crystal, symmetry, case, functional, volume [Å³ per atom], observed
Hf2V3NbN6, P-6m2, -, PBEsol, 9.7, -
RhPt₂Zn, "P4/mmm, #123", -, LDA, 13.8, -
Al2Se5, I4/m, -0.5% biaxial strain in the (001) plane, r²SCAN+D3(BJ)-ATM, 24.2, -
Ca₂AgO₆I, "R3, #146", +3% axial strain in the [11̄00] direction, PBEsol, 14.4, -
Mg₃CdSSeTe₂, "Cm, #8", under 3 GPa pressure, r2SCAN, 27.6, -
ZnAt₂, "P4₂/nmc, #137", -, rVV10, 39.6, -
BaCdSnO₄, "Pmc2₁, #26", -, r2SCAN, 15.4, -
CdZn₃S₃Te, "P3m1, #156", -, r²SCAN+rVV10, 22.9, -
BaSrFe₂N₆, "Fm3̄m, #225", -, PBEsol, 11.3, -
In₃GaP₂Sb₂, "C2/m, #12", -, HSE06, 23.2, -
Mg3ZnO4, Pmm2, +3% biaxial strain in the (001) plane, WC, 11.6, -
B₂PAs, "I4̄2d, #122", -, SCAN, 12.6, -
Ca₃Ag₂Al, "Cmmm, #65", -, r2SCAN, 25.3, -
SiP, "R3̄m, #166", under 3 GPa pressure, PBEsol+D3(BJ), 17.8, "SiP (Cmc21) at ambient pressure: volume = 20.64 Å³/atom (293 K, diffraction)"
CuPt₃, "P4/mmm, #123", -, SCAN+rVV10, 13.9, -
Ca₆S₅Te, "C2/m, #12", -, PET-OMAD-S (machine-learned potential), 23.8, -
NbCo₂Cu, "Fm3̄m, #225", "(001) biaxial strain, ε = -0.75%", mBEEF, 12.0, -
L21 HfPd₂Sn, -, -, HSE06, 17.6, -
ordered Ge₀.₂₅Si₀.₇₅, "P4̄m2, #115", under 6 GPa pressure, PET-MAD-S 1.6 (machine-learned potential), 19.5, -
Mg5In, P-62m, -, OFR2, 21.8, -
AuAg₄, "I4/m, #87", -, r2SCAN, 17.3, -
PbGe₈Si₃, "P3m1, #156", -, GFN1-xTB (tight binding), 25.1, -
Ti₃Sn, "Pm3̄m, #221", +1% axial strain in the [111] direction, vdW-DF3-opt1, 17.5, -
Rb₂InH₅, "I4mm, #107", -, r2SCAN, 20.3, -